Calculated properties

Compound  Symmetry  Case  Functional  Result  experimental value
TaSiCSn  Pmm2, orthorhombic  under an applied pressure of 10 GPa  GGA-PBEsol  volume 15.4 Å³/atom  -
Mg2PbSbBr3  P4/mmm, tetragonal  -  GGA-PBE  theoretical energy gap 0.00 eV  -
NaBiTe2  Fdd2, orthorhombic  -  r2SCAN meta-GGA  conduction-band effective mass 0.21 m₀  -
pyrochlore cadmium pyrotantalate  -  -  MACE-MPA-0 (machine-learned potential)  GH 84.15 GPa; VRH Young's modulus 215.6 GPa; C11 268.8 GPa; C12 112.0 GPa; C44 88.22 GPa; Poisson's ratio (Voigt–Reuss–Hill average) 0.281  -
TiV2NbS8  Pm  -  GGA-PBEsol  density of states within about 0.4 eV of the Fermi energy 0.522 states/eV per atom; spin polarization near EF 15.30 %  -
HfTiS4  P-3m1, trigonal  -  optB88-vdW  volume 20.9 Å³/atom  -
MoCrO6  Amm2, orthorhombic  under biaxial strain of -1.5% in the (001) plane  r2SCAN meta-GGA  volume 14.0 Å³/atom  -
sodium chromium oxide (NaCrO2)  C2/m, monoclinic  under biaxial strain of -1.5% in the (001) plane  DFT-LDA  max. atomic spin moment ms 2.845 μB  -
AuTlSe2  I-4m2  +1% biaxial strain in the (001) plane  optB88-vdW  volume 26.9 Å³/atom  -
wurtzite ZnTe  P63mc  -  WC  theoretical min. direct gap 1.255 eV  ZnTe (P63mc): band gap 2.3 eV (nanostructure, micro-photoluminescence of single nanowires at room temperature)
orthorhombic TiPd martensite  -  -  optB88-vdW  formation energy -0.57 eV/atom  -
In2Al3P5  Imm2  -2% biaxial strain in the (100) plane  HSE06@PBE  theoretical min. direct gap 1.899 eV  -